DFT results

AsCdGaSe [R3m], at the lattice parameters of CdGaSbSe / M06-SX / calculated VBM–CBM gap: 0.29 eV
C<sub>4</sub>N<sub>5</sub>S<sub>3</sub> [P-1], (100) in-plane biaxial strain of +1% / rVV10 / electronic DOS in a window of about ±0.4 eV centered on the Fermi energy: 0.183 states/eV per atom / E(ε) − E(0): 0.235 meV per atom / mean biaxial stress (tension positive): 0.342 GPa
AsCLu<sub>3</sub> [Cmcm] / DFT (PBEsol) / atomic volume: 19.1 Å^3/atom
FeInMn<sub>6</sub>O<sub>2</sub> [Fm-3m], (001) in-plane biaxial strain of -2.4% / DFT (r2SCAN) / calculated VBM–CBM gap: 0.00 eV
TiCoNi2 [P4/mmm], +1% biaxial strain in the (001) plane / DFT (PBEsol) / orbital moment m<sub>orb</sub> of the most strongly magnetic element: 0.029 μ_B / E(ε) − E(0): 2.142 meV per atom / mean biaxial stress (tension positive): 3.024 GPa
As<sub>2</sub>CdCuLu [P3m1] / DFT (PBEsol) / softest optical mode frequency at q = 0 (negative if unstable): 58.71 cm-1
AlFeLa<sub>2</sub>Se<sub>6</sub> [Fm-3m] / r²SCAN+rVV10 / magnetic moment: 0.42 μB per atom
HgMn<sub>3</sub>Se<sub>3</sub>Te [P3m1] / hybrid DFT (HSE06) (remark: not the ground state) / calculated VBM–CBM gap: 0.96 eV
AlInO<sub>3</sub> [R3c], (0001) in-plane biaxial strain of -0.5% / evGW@r²SCAN / calculated VBM–CBM gap: 5.00 eV
orthorhombic perovskite potassium metaniobate, under 10 GPa pressure / TASK / electron effective mass m*: 0.46 m_e
wolfram (W) [Fd-3m], (001) in-plane biaxial strain of +1.5% / DFT (LDA) / electronic DOS in a window of about ±0.2 eV centered on the Fermi energy: 1.274 states/eV per atom / E(ε) − E(0): 3.133 meV per atom / mean biaxial stress (tension positive): 2.402 GPa
CrAl [Fd-3m], -1.5% biaxial strain in the (110) plane / PBEsol+DMFT / calculated VBM–CBM gap: 0.00 eV
tetragonal strontium nickel tungstate, +2% uniaxial deformation along [001], cell otherwise fixed / DFT (r2SCAN) (remark: doubtful) / hole effective mass (harmonic mean over directions): 0.771 m_e
HfN<sub>5</sub>Zr<sub>4</sub> [I4/mmm], (001) in-plane biaxial strain of +1.2% / DFT (LDA) / atomic volume: 11.8 Å^3/atom
Au<sub>6</sub>CrIn [P4/mmm], magnetic moments reversed on every other (100) plane / r²SCAN-L / electronic DOS in a window of about ±0.4 eV centered on the Fermi energy: 0.406 states/eV per atom / maximum atom-resolved spin moment: 3.854 μ_B
Li<sub>2</sub>SiTe<sub>4</sub>Zn [I-4] / DFT (r2SCAN) / θ<sub>D</sub> from elastic constants: 193.4 K
Ba<sub>3</sub>C<sub>3</sub>N<sub>3</sub>Rh [P6<sub>3</sub>/m], under 2 GPa pressure / DFT (r2SCAN) / electron effective mass m*: 0.70 m_e
BaPb<sub>6</sub>Pt<sub>2</sub>Sr [Amm2] / DFT (PBEsol) / electronic DOS in a window of about ±0.2 eV centered on the Fermi energy: 0.415 states/eV per atom
HfO<sub>6</sub>PtSr<sub>2</sub> [Fm-3m], under 10 GPa pressure / DFT (PBEsol) / median optical excitation energy: 7.442 eV
AgCu<sub>2</sub>GaTe<sub>4</sub> [I-42m] / DFT (r2SCAN) / enthalpy of formation: -0.20 eV per atom
MnP-type palladium monosilicide, under 1.5 GPa pressure / DFT (r2SCAN) / distance from palladium to the furthest atom in its first coordination sphere: 2.901 angstrom / volumetric change: -0.896 %
Co<sub>4</sub>InSc<sub>5</sub> [P4/mmm] / DFT (r2SCAN) / softest optical mode frequency at q = 0 (negative if unstable): 61.21 cm-1
dinickel silicide (Ni<sub>2</sub>Si) [P6<sub>3</sub>/mmc], at the lattice parameters of Pt<sub>2</sub>Si / DFT (r2SCAN) / electronic DOS in a window of about ±0.2 eV centered on the Fermi energy: 0.612 states/eV per atom / spin polarization near E<sub>F</sub>: -4.01 % / maximum atom-resolved spin moment: 0.064 μ_B
B<sub>2</sub>InNSb<sub>2</sub> [Cm] / DFT (r2SCAN) / enthalpy of formation: 0.18 eV per atom
CsCl-type cobalt monosilicide, (001) in-plane biaxial strain of -4.5% / DFT (PBEsol) / electronic DOS in a window of about ±0.2 eV centered on the Fermi energy: 0.573 states/eV per atom / mean carrier speed at the Fermi energy: 3.673 10⁵ m/s / spin polarization near E<sub>F</sub>: 20.01 % / maximum atom-resolved spin moment: 0.366 μ_B / E(ε) − E(0): -2.698 meV per atom / mean biaxial stress (tension positive): -1.708 GPa
CdPd<sub>5</sub> [C2/m] / hybrid DFT (HSE06) / calculated VBM–CBM gap: 0.00 eV
AsRh<sub>6</sub>Sn<sub>3</sub>Sr [P-6m2], +4.5% shear deformation between [11-20] and [1-100] / PET-OMAD-S (machine-learned potential) / E(ε) − E(0): 6.380 meV per atom / shear stress: 2.571 GPa
CsNbCl3 [P63/mmc] / DFT (r2SCAN) (remark: doubtful: the cells may be in different spin or electronic states, so their differences needn't come from the stated change) / density: 3.972 g/cm3 / mean nearest-neighbour (NN) spacing: 2.768 angstrom / unit-cell parameter a: 7.771 angstrom / unit cell dimension c: 5.310 angstrom
zinc monosulfide (ZnS) [P3m1] / Stillinger-Weber (force field) / atomic volume: 19.7 Å^3/atom; vs lab value: volume = 19.78 Å³/atom (diffraction)
F<sub>6</sub>InMnV [P-31c] / DFT (PBEsol) / magnetic moment: 0.78 μB per atom
BiIn<sub>2</sub>Se [R-3m] / hybrid DFT (HSE06) / atomic volume: 27.6 Å^3/atom
CoHf<sub>5</sub> [Cmmm] / hybrid DFT (HSE06) / enthalpy of formation: 0.06 eV per atom